DFT results

AlGaAs2 (space group P-4m2), on the lattice of AlGaP2 | HSE06@PBE | theoretical Eg^dir: 1.976 eV
AuBS2 (space group I-42d) | PBE0@PBE | theoretical Eg^dir: 3.221 eV
wurtzite BN, +3% biaxial strain in the (0001) plane | GFN1-xTB (tight binding) | theoretical Eg^dir: 8.943 eV; vs lab value: BN (hexagonal (layered), P63/mmc): smallest direct gap 6.42 eV (film, 300 K, photocurrent excitation spectroscopy)
cadmium zinc telluride CdZnTe2 (space group Cm), -3% biaxial strain in the (001) plane | r²SCAN | theoretical Eg^dir: 1.369 eV
paraelectric LiNbO3 | GGA-PBE | theoretical Eg^dir: 2.627 eV; vs lab value: LiNbO3 (R3c): smallest direct gap 3.9 eV (single crystal, 298 K, direct transition)
CuBS2 (space group R3m) | r²SCAN | theoretical Eg^dir: 0.436 eV; vs lab value: CuBS2 (I-42d): optical gap 3.61 eV (at an unstated temperature, by diffuse reflectance, on a powder)
chalcopyrite ZnGeAs2 (space group I-42d) | GGA-PBE | theoretical Eg^dir: 0.183 eV; vs lab value: band gap 1.15 eV (chalcopyrite, 300 K)
CdSiP2 (space group P-4m2), at 2 GPa | HSEsol | theoretical Eg^dir: 1.234 eV; vs lab value: CdSiP2 (chalcopyrite, I-42d) at ambient pressure: smallest direct gap 2.75 eV (300 K, A, B, C transitions unresolved, electroreflectance)
SnSi3O8 (space group Immm), +3% biaxial strain in the (010) plane, other dimensions held | PBE+D3 | theoretical Eg^dir: 2.604 eV
MnSiN2 (space group Pna2_1) | LAK | theoretical Eg^dir: 3.069 eV
ZnCd5Se5Te (space group Cm) | HSE06@PBE | theoretical Eg^dir: 1.245 eV
gallium aluminum arsenide Ga4AlAs5 (space group I-4m2), on the lattice of Ga4AlP5 | HSEsol | theoretical Eg^dir: 1.839 eV; vs lab value: Al0.2Ga0.8As (alloy, F-43m): band gap 1.7 eV (film, host layers of quantum well solar cell)
Pb2SSe (space group R-3m), +1.5% biaxial strain in the (0001) plane, other dimensions held | GGA-PBE | theoretical Eg^dir: 0.541 eV; vs lab value: unstrained PbS0.5Se0.5 (alloy, Fm-3m): band gap 0.33 eV (300 K)
Ge5Si3 (space group P3m1), at 2 GPa | GGA-PBE | theoretical Eg^dir: 0.435 eV
LiOH (space group P4/nmm), +2% biaxial strain in the (001) plane, other dimensions held | r2SCAN+D3(BJ) | theoretical Eg^dir: 4.910 eV
alpha-quartz SiO2 (space group P3221) | GGA-PBEsol | theoretical Eg^dir: 6.032 eV; vs lab value: SiO2 (P42/mnm): optical gap 8.75 eV (single crystal, 290 K, optical absorption threshold)
hafnium zirconium oxide HfZrO4 (space group Pc) | GW (G₀W₀@PBE) | theoretical Eg^dir: 5.420 eV
Ga2AlBP4 (space group Pmm2) | HSE06@PBE | theoretical Eg^dir: 2.346 eV
Ga2TeSe (space group R3m) | HSE06@PBE | theoretical Eg^dir: 0.739 eV; vs lab value: GaTe0.5Se0.5 (alloy, monoclinic, C2/m): band gap 1.8 eV (nanostructure, photoluminescence)
GeSiN2O (space group Cm), +2.4% uniaxial strain along [001] | RPBE | theoretical Eg^dir: 3.544 eV
thallium aluminum phosphide TlAlP2 (space group R3m) | BLYP | theoretical Eg^dir: 0.482 eV
Sn3GeO4 (space group Cm) | HSE06@PBE (remark: doubtful: the cell's symmetry or starting geometry may have kept it from a lower structure) | theoretical Eg^dir: 2.548 eV
indium telluride InTe, sheet, on the lattice of InSe | PBE+D3(BJ)+SOC | theoretical Eg^dir: 1.474 eV
KH2PO3Te (space group Cm), +2.4% uniaxial strain along [010] | HSE06@PBE | theoretical Eg^dir: 4.141 eV
gallium aluminum oxide Ga3AlO6 (space group R3), +2% biaxial strain in the (0001) plane | HSE06@PBE | theoretical Eg^dir: 4.305 eV; vs lab value: Al0.5Ga1.5O3 (alloy, monoclinic beta, C2/m): band gap 5.15 eV (film, XPS energy loss onset)
CsLuC2O6 (space group C2/c), at 20 GPa | HSE06@PBE | theoretical Eg^dir: 6.763 eV
scandium gallium yttrium nitride Sc2Ga2YN5 (space group I-4m2) | LDA | theoretical Eg^dir: 1.824 eV
Ge3Si3N8 (space group Imm2), -2% biaxial strain in the (001) plane | HSE06@PBE | theoretical Eg^dir: 3.356 eV
sodium zinc oxide Na2Zn2O3 (space group P2_1/c), -2.4% biaxial strain in the (100) plane | mBJ | theoretical Eg^dir: 3.248 eV
Sb2STe2 (space group R3m), -0.5% biaxial strain in the (0001) plane | LDA | theoretical Eg^dir: 0.351 eV
BaSrHfTiO6 (space group P4/nmm), -1.5% biaxial strain in the (001) plane | GGA-PBE | theoretical Eg^dir: 1.823 eV
Mg2GeSiN4 (space group P2_1), +1% biaxial strain in the (010) plane | GGA-PBEsol | theoretical Eg^dir: 3.402 eV